formula; symmetry; system; functional; remark; result; observed
hexagonal TiWSi2; P-6m2, No. 187; -; LDA; -; E_f -0.35 eV atom⁻¹; -
orthorhombic tantalum(V) oxide (Ta2O5); Cmmm, No. 65; -2.4% uniaxial strain along [001]; HSE06@PBE; -; calculated E_g^dir 4.647 eV; unstrained Ta2O5 (Amm2): band gap = 4.0 eV (powder, diffuse reflectance)
tetragonal SnPdCu; I4/mmm, No. 139; -; PBEsol; -; mean density of states in a window of roughly ±0.2 eV centred on E_F 0.357 states/eV per atom; -
cubic ordered Zr0.5Ti0.5; Pm-3m, No. 221; at 15 GPa; PET-OMat-S (machine-learned potential); without LO-TO splitting; highest phonon wavenumber at q = 0 (without LO–TO splitting) 247 cm⁻¹; -